First-principles data

Task: estimate the PBEsol result for Ga2AlB3N2As4 (Cm).
Answer: lowest optical phonon at the zone centre (negative if imaginary) 58.46 cm⁻¹

Q: What does PET-OMAD-S (machine-learned potential) give for InGa4P3As2 (Imm2)?
A: The bulk modulus is 69 GPa.

Task: estimate the r2SCAN result for YZrB4 (P6/mmm).
Answer: resistivity at 300 K 9.2 μΩ cm

Task: estimate the HSE06 result for La3CuGeSe7 (P63).
Answer: energy of formation -1.62 eV per atom

Measurements on GeO2 (amorphous, vitreous) find a density of 3.637 g/cm³ (298 K).
Task: estimate the r2SCAN result for GeO2 (I4_1/amd).
Answer: density 5.575 g/cm³, mean distance to the nearest neighbour 1.876 Å, lattice constant a 3.709 Å, lattice constant c 9.062 Å and mean distance from Ge to its 6 nearest neighbours 1.889 Å

Q: What does PBEsol give for MoSi (Cmcm)?
A: The density of states within about 0.2 eV of the Fermi level is 0.497 states/eV per atom, the mean Fermi velocity is 3.413 10⁵ m/s, the Drude plasma energy (mean over directions) is 3.537 eV and the resistivity times mean free path, ρλ (mean over directions) is 16.37 10⁻¹⁶ Ω m².

Task: estimate the r2SCAN+D3(BJ) result for Au2P2SeS3 (Cm).
Answer: volume 22.4 Å³ per atom

Q: What does r2SCAN give for NbIr (P4/mmm) ((110) in-plane biaxial strain of -1.6%)?
A: The lowest optical phonon at the zone centre (negative if imaginary) is 146.8 cm⁻¹.

Task: estimate the LDA result for CsPd2H (Fd-3m).
Answer: mean electron mass 0.48 electron masses

Task: estimate the r2SCAN result for Al2AsSb (R3m).
Answer: mean electron mass 0.13 electron masses

Q: What does r2SCAN give for Rb3AuI2 (Immm) (remark: without LO-TO splitting)?
A: The top optical phonon is 87 cm⁻¹.

Q: What does PBEsol give for K2Na2MgZn3P4 (Fmm2) (uniaxial [100] strain of +3%)?
A: The energy relative to the unstrained cell is 4.267 meV/atom and the uniaxial stress, positive in tension is 2.088 GPa.

Q: What does r2SCAN+D3(BJ) give for ZnSe (Fm-3m) (remark: doubtful: it includes the strain energy of another functional's geometry)?
A: The energy relative to the zinc blende structure is 295.9 meV/atom.

Task: estimate the r2SCAN+D3(BJ) result for RbZnAs (P6_3/mmc).
Answer: mean electron mass 0.09 electron masses

Task: estimate the MS0 result for CuAg2SbTe4 (Cmmm) (remark: doubtful: the cell and its end members may not have kept one structure).
Answer: energy of mixing from Ag3SbTe4 and Cu3SbTe4 in the C2/m structure 0.484 meV/atom

Q: What does TM give for Pt2CuZn (Pmmm)?
A: The energy of formation is -0.36 eV per atom.

Q: What does r2SCAN give for LiGaC (F-43m)?
A: The density is 4.854 g/cm³, the mean distance to the nearest neighbour is 2.144 Å, the lattice constant a is 4.951 Å and the mean distance from the Ga site to its 4 nearest neighbours is 2.144 Å.

Task: estimate the PBEsol result for TaZrMo4 (F-43m).
Answer: volume 17.2 Å³ per atom

Q: What does PBEsol give for MoRu7 (Cmm2)?
A: The calculated band gap is 0.00 eV.

Q: What does PBEsol give for CaAg2S2 (I4_1/amd)?
A: The mean electron mass is 0.19 electron masses.

Q: What does BLYP give for ScPdCuSn (F-43m)?
A: The energy of formation is -0.52 eV per atom.

Q: What does PBEsol give for Mg6Tl2N (Fm-3m)?
A: The density of states within about 0.2 eV of the Fermi level is 0.435 states/eV per atom.

Q: What does PBEsol on HSE06 bands+SOC give for NaAlPH (P6_3mc)?
A: The electron mobility at 300 K (mean over directions) is 87.68 cm²/(V s), the electron mobility at 300 K (in the basal plane) is 109.0 cm²/(V s), the electron mobility at 300 K (along c) is 44.98 cm²/(V s), the hole mobility at 300 K (mean over directions) is 17.69 cm²/(V s), the hole mobility at 300 K (in the basal plane) is 16.47 cm²/(V s) and the hole mobility at 300 K (along c) is 20.13 cm²/(V s).

In the lab, YVO4 (I41/a) shows a = 5.032, c = 11.233 Å (powder, synchrotron X-ray diffraction). In the lab, YVO4 (I41/amd) shows a density of 4.22 g/cm³ (298 K).
Task: estimate the r2SCAN result for scheelite-type YVO4.
Answer: density 4.781 g/cm³, mean distance to the nearest neighbour 1.827 Å, lattice constant a 5.028 Å, lattice constant c 11.20 Å and mean distance from Y to its 8 nearest neighbours 2.368 Å

Task: estimate the HSE06 result for RhCuAl4 (P3m1).
Answer: density of states within about 0.2 eV of the Fermi level 0.317 states/eV per atom

Task: estimate the MS-PBEl result for ZnGaAlS2O2 (C2).
Answer: mean electron mass 0.31 electron masses

Q: What does optB86b-vdW give for WNbMo4 (P-3m1)?
A: The density of states within about 0.2 eV of the Fermi level is 0.532 states/eV per atom.

Q: What does PBEsol+DMFT give for Zr3NbGa2C2 (P3m1)?
A: The calculated band gap is 0.00 eV.

Task: estimate the r2SCAN result for Rb2SrCd2S4 (C2/m) ((001) in-plane biaxial strain of -2%).
Answer: volume 28.1 Å³ per atom

Q: What does r2SCAN give for TaMo2 (Cmme)?
A: The density is 12.61 g/cm³, the mean distance to the nearest neighbour is 2.713 Å, the lattice constant a is 3.187 Å, the lattice constant b is 4.594 Å, the lattice constant c is 13.41 Å and the mean distance from the Ta site to its 14 nearest neighbours is 2.994 Å.

Task: estimate the PET-OMAD-S (machine-learned potential) result for HfTi4VN6 (P4/mmm).
Answer: shear modulus (Hill average) 153.8 GPa, Young's modulus (Hill average) 386.4 GPa, elastic constant C11 464.1 GPa, elastic constant C12 221.6 GPa, elastic constant C13 108.8 GPa and elastic constant C33 570.2 GPa

In the lab, unstrained CaSO4 (Cmcm) shows a volume of 12.73 Å³/atom (diffraction).
Q: What does PET-OMat-S (machine-learned potential) give for anhydrite (CaSO4) (Cmcm) (uniaxial [100] strain of +1.6%)?
A: The volume is 13.4 Å³ per atom.